First-principles data

MnFeNi4 (Pmmm)
functional: DFT-r2SCAN
theoretical band gap: 0.00 eV

triclinic Pt₅Sn (P1̄)
functional: DFT-PBEsol
theoretical band gap: 0.00 eV

tetragonal Hf₂ZrInC (P4/mmm)
functional: DFT-r2SCAN
theoretical band gap: 0.00 eV

tetragonal Fe₂CoGe (P4/mmm), -1% (100) biaxial strain
functional: DFT-HSE06
theoretical band gap: 0.00 eV

FeSi-type ruthenium monosilicide, (001)-plane biaxial strain: +2.25%, cell clamped out of plane
functional: mTASK
theoretical band gap: 0.27 eV
observed: unstrained RuSi (P213): band gap = 0.26 eV (electrical transport)

cristobalite-like boron phosphate
functional: DFT (LDA)
theoretical band gap: 7.55 eV

triclinic Ti₅W (P1̄)
functional: optB88-vdW
theoretical band gap: 0.00 eV

monoclinic HfGe (P2₁/m)
functional: TM
theoretical band gap: 0.00 eV
observed: HfGe (Pnma): band gap = 0 eV (metallic, no gap)

tetragonal TiRuSi (I4mm)
functional: TM
theoretical band gap: 0.00 eV

monoclinic Mo₂ReSSe₅ (Cm), -2.4% (001) biaxial strain
functional: r²SCAN+rVV10
theoretical band gap: 0.00 eV

rhombohedral Mg₃NbSbO₈ (R3m)
functional: DFT-r2SCAN
theoretical band gap: 2.72 eV

orthorhombic SrCdZn₂In (Imm2)
functional: HSEsol
theoretical band gap: 0.00 eV

monoclinic InSn₂ (C2/m)
functional: HISS
theoretical band gap: 0.00 eV

orthorhombic PNO (I2₁2₁2₁), -0.8% uniaxial strain parallel to [100]
functional: DFT-r2SCAN
theoretical band gap: 5.78 eV

tetragonal ZrTa₇ (P4/mmm)
functional: DFT-r2SCAN
theoretical band gap: 0.00 eV

pyrite-type GeN₂
functional: RS-DDH
theoretical band gap: 3.82 eV

Fe6AlGaSi4 (I4/mmm)
functional: DFT-HSE06
theoretical band gap: 0.00 eV

AlBP2 (P-4m2), +1% biaxial strain in the (001) plane, other dimensions held
functional: B3LYP
theoretical band gap: 2.20 eV

Zn2AsN3 (Cmc21)
functional: DD-RSH-CAM
theoretical band gap: 3.58 eV

cubic TiFeNiAl (F4̄3m)
functional: LAK
theoretical band gap: 0.00 eV

Hf3Au6Zn2Ga (Immm), on the lattice of Hf3Rh6Zn2Ga
functional: DFT-PBEsol
theoretical band gap: 0.00 eV

rhombohedral Nb₂Ti₃Ir (R3̄m)
functional: HISS
theoretical band gap: 0.00 eV

hexagonal SrLiSi (P6₃/mmc)
functional: HISS
theoretical band gap: 0.00 eV

hexagonal Ba₂NiCuAs₂ (P6̄m2), lattice fixed to that of Ba₂NiAuAs₂
functional: DFT-r2SCAN
theoretical band gap: 0.00 eV